Simulation summary

## LaCoNiP2 in I-4m2, +2% biaxial strain in the (001) plane
r²SCAN results
theoretical band-gap energy: 0.00 eV

## Bi3O4Br in P4/mmm
LDA results
second-order elastic constant C33: 84.68 GPa
second-order elastic constant C44: 28.70 GPa
Hill-averaged Poisson ratio: 0.282
longitudinal wave speed cL in a polycrystal: 3.701 km/s
aggregate shear-wave velocity VS: 2.039 km/s
elastic Debye temperature θD: 262.2 K

## Cu2SrTe2 in I4/mmm, +1.2% uniaxial deformation along [100]
r²SCAN results
mean atomic volume: 24.6 A^3/atom

## Ru2SrO6 in P-31m
r²SCAN results
length of lattice vector a: 5.258 Å
c: 5.107 Å
calculated density: 5.239 g/cm³
average distance from each atom to its closest neighbor: 1.996 Å
distance from oxygen to the closest atom in its first coordination shell: 1.929 Å
maximum distance from O to its first-shell neighbors: 1.929 Å
expt.: a = 5.204, c = 5.234 Å (295 K, X-ray powder diffraction)